Calculated properties

Within DFT-r2SCAN, LaCrS3 (Pnma) is found to have a volume of 19.9 Å³ per atom. Within r²SCAN+D3(BJ)-ATM, tetragonal Y$_{5}$SnS$_{4}$ (I4/m) is found to have a volume of 22.8 Å³ per atom. cubic Rh$_{2}$ZnGe (Fm-3m) was studied in PET-MAD-S 1.6 (machine-learned potential), where its volume equals 13.4 Å³ per atom. tetragonal In$_{4}$AlP$_{5}$ (I-4m2) was studied in DFT-PBEsol, where its volume equals 24.3 Å³ per atom. Within PET-OMat-S (machine-learned potential), orthorhombic NbMoPtAl$_{5}$ (Pmm2) is found to have a volume of 15.6 Å³ per atom. Within MACE-MPA-0 (machine-learned potential), orthorhombic Ca$_{2}$Zn$_{2}$SO$_{3}$ (Pmm2) is found to have a volume of 14.3 Å³ per atom. monoclinic K$_{3}$NaAu$_{2}$As$_{2}$ (Pm) was studied in SevenNet-l3i5 (machine-learned potential), where its volume equals 29.1 Å³ per atom. hexagonal Ba$_{5}$Zn$_{3}$Cd$_{3}$ (P-6m2) was studied in DFT-r2SCAN, where its volume equals 33.9 Å³ per atom. Cs2PdHgCl6 (I4/mmm) was studied in DFT-HSE06, where its volume equals 31.9 Å³ per atom. When it is measured, the volume is 30.03 Å³/atom (diffraction). Within DFT (LDA), cubic BaCaAu$_{2}$ (Fm-3m) is found to have a volume of 25.7 Å³ per atom. Within SevenNet-0 (machine-learned potential), A15 Nb3Pt (Pm-3n) is found to have a volume of 17.6 Å³ per atom. Experimentally, it has a volume of 17.13 Å³/atom (diffraction). tetragonal Hf$_{3}$TaMn$_{4}$ (P4/mmm) was studied in DFT-r2SCAN (remark: doubtful), where its volume equals 15.4 Å³ per atom. rhombohedral Nb$_{2}$CSe$_{2}$ (R-3m) was studied in r²SCAN+D3(BJ), where its volume equals 17.3 Å³ per atom. Within DFT-PBEsol, monoclinic Hg$_{2}$ZnTe$_{3}$ (Cc) is found to have a volume of 32.1 Å³ per atom. Ag3SiTe4 (Pmn21) was studied in PET-OMAD-S (machine-learned potential), where its volume equals 29.5 Å³ per atom. Within DFT-r2SCAN, monoclinic SrCa$_{3}$SiGe (Pm) is found to have a volume of 29.2 Å³ per atom. Within DFT-r2SCAN, trigonal Rb$_{3}$K$_{3}$Cd$_{6}$As$_{5}$P (P31m) is found to have a volume of 30.6 Å³ per atom. orthorhombic CdIrAl$_{2}$ (Cmcm) was studied in DFT-r2SCAN, where its volume equals 17.4 Å³ per atom. Within DFT-PBEsol, rhombohedral BaZrP$_{2}$ (R-3m) is found to have a volume of 23.8 Å³ per atom. orthorhombic La$_{2}$PdAs (Cmcm) was studied in DFT-PBEsol, where its volume equals 26.8 Å³ per atom. CdAc2O4 (Fmmm) was studied in SG4, where its volume equals 16.5 Å³ per atom. orthorhombic Hf$_{4}$TiW (Amm2) was studied in HISS, where its volume equals 20.7 Å³ per atom. Within DFT-HSE06, orthorhombic NbPd$_{2}$ (Fmmm) is found to have a volume of 15.8 Å³ per atom. Within DFT-PBEsol, triclinic RbCdBiBr$_{5}$Cl (P1) is found to have a volume of 36.8 Å³ per atom.